## (110) BeP$_2$O$_6$ surface (C222$_1$), outermost layer O, subsurface O, P, O and BePO
r2SCAN meta-GGA results
filled surface states above valence top: 1.55 eV
tensile surface stress averaged over directions: 0.0 N/m

## Sr$_3$CaHf$_4$O$_{12}$ (Pm), Ca monovacancy (VCa)
r2SCAN with HSE06 band edges results
unpaired electrons (charge +2): 0.00
unpaired electrons (charge +1): 1
unpaired electrons (charge 0): 0.00
unpaired electrons (charge -1): 1
unpaired electrons (charge -2): 0.00

## NaYRuH6 (F-43m), Mg on Na's site, in the growth that favours it most
r2SCAN with HSE06 band edges results
formation energy with Fermi level in mid gap: -0.66 eV

## (10$\bar{1}$1) 1T-LiVS$_2$ surface, outermost layer S, subsurface V
r2SCAN meta-GGA results
work function: 5.6 eV

## WSeS (P$\bar{6}$m2)
r2SCAN+rVV10 results
calculated least direct gap with spin-orbit coupling: 0.73 eV
measured: WSeS (alloy, P63/mmc): optical gap = 1.77 eV (1 layer, micro-photoluminescence peak)

## (0001) BaMnIrO$_6$ surface (P312), outermost layer a half-occupied layer of Ba, subsurface 3 O, from the bulk band edges
HSE06 hybrid DFT results
ionization energy: 4.0 eV

## (001) D022 VPd$_3$ surface (I4/mmm), outermost layer 2 Pd, subsurface VPd
r2SCAN meta-GGA results
work function: 4.7 eV

## sillimanite (Al2SiO5) (Pnma), P on Si's site
r2SCAN with HSE06 band edges results
emission width at 300 K (hole capture at charge 0): 1.19 eV